Calculated properties

Q: What does r2SCAN+D3(BJ) give for Ag2TeBr6 (R-3) (R3 order with 33% unlike pairs)?
A: The ΔE_f is -0.39 eV/atom.

Q: What does LDA give for CdSiN2 (R-3m)?
A: The theoretical energy band gap is 0.00 eV.

Q: What does GGA-PBEsol give for ZnCd4S3Se2 (R3m)?
A: The electron effective mass is 0.09 m0.

Task: estimate the LDA result for niobium germanide (Nb2Ge) (I4/mmm).
Answer: ΔE_f -0.32 eV/atom

Q: What does HSE give for B20 RuGe (remark: doubtful)?
A: The theoretical lowest direct band-gap energy E_dir is 0.671 eV.
In the lab, RuGe (P213) shows a band gap of 0.15 eV (B20 cubic, ceramic, electrical resistivity).

Q: What does GGA-PBEsol give for ZrMn6AlIn3Sn2 (P-6m2) (ferromagnetic order)?
A: The magnetization M is 0.94 μB/atom.

Q: What does r²SCAN give for Al3BP3Sb (Amm2)?
A: The electron effective mass is 0.36 m0.

Q: What does PET-OMat-S (machine-learned potential) give for Mn5Ni (P-62m)?
A: The arithmetic mean of the Voigt and Reuss shear moduli is 97.58 GPa, the E_Hill is 244.0 GPa, the single-crystal elastic constant C11 is 314.1 GPa, the single-crystal elastic constant C12 is 112.1 GPa, the single-crystal elastic constant C13 is 71.97 GPa and the single-crystal elastic constant C33 is 327.6 GPa.